crystal, symmetry, case, measured, theory, V/N [Å³/atom]
NiV6P, No. 147, -, -, PET-OMat-S (machine-learned potential), 12.5
VPt3, Pm-3m, -, volume 14.49 Å³/atom (diffraction), CHGNet 0.3.0 (machine-learned potential), 15.0
Co2Zr8N, No. 12, uniaxial strain ∥ [010]: -1.2%, -, r2SCAN, 18.8
FePdCo6, No. 25, -, -, PET-OMat-S (machine-learned potential), 11.4
Co9B2Ge4, No. 121, -, -, PBEsol, 10.5
InAlGa4N6, No. 65, -, -, PET-OMat-S (machine-learned potential), 10.2
SnLa3N2, No. 139, P = 1 GPa, -, PET-OMAD-S (machine-learned potential), 23.9
MoVSnS6, No. 156, -, -, r2SCAN+rVV10, 19.5
Sn2NiAuCu, No. 156, -, -, r2SCAN, 17.6
AlZn4Ca2Si3, No. 21, -, -, SG4, 17.7
Ti2S, No. 194, -, Ti2S (Pnnm): volume 14.72 Å³/atom (diffraction), LDA, 15.2
Bi2InTe4, No. 160, "R3m chemical order, 10% hetero-pairs", -, r2SCAN+D3(BJ), 33.0
Cr2Ta5, No. 166, (0001)-plane biaxial strain: -0.75%, -, optPBE-vdW, 16.3
GaK3F6, No. 87, -, GaK3F6 (Fm-3m): volume 16.26 Å³/atom (diffraction), r2SCAN, 16.1
ordered ZnSe0.5Te0.5, No. 115, -, -, PBEsol, 25.1
Cu2SrO3, No. 59, uniaxial strain ∥ [001]: -3%, -, PBEsol, 12.8
Zn3Hf5, No. 123, (001)-plane biaxial strain: -2%, -, MACE-MPA-0 (machine-learned potential), 19.2
BeCaO2, I-42d, -, -, PBEsol, 10.1
AlGaIn2N4, No. 38, uniaxial strain ∥ [100]: +1%, -, revTPSS, 13.3
ZnAuAg3, P1, -, -, PET-MAD-S 1.6 (machine-learned potential), 16.8
Nb2WMo4, Fmm2, at 4 GPa, -, PBEsol, 15.7
Y4N2STe2, No. 12, uniaxial strain ∥ [001]: +1.6%, -, HSE06, 24.2
Ni2TiHfGe4, No. 99, -, -, HSE06, 15.1
C3H12GaN, R3m, at 4 GPa, "C3H12GaN (R3m) at ambient pressure: volume 9.78 Å³/atom (150 K, diffraction)", HSE06+D3, 7.5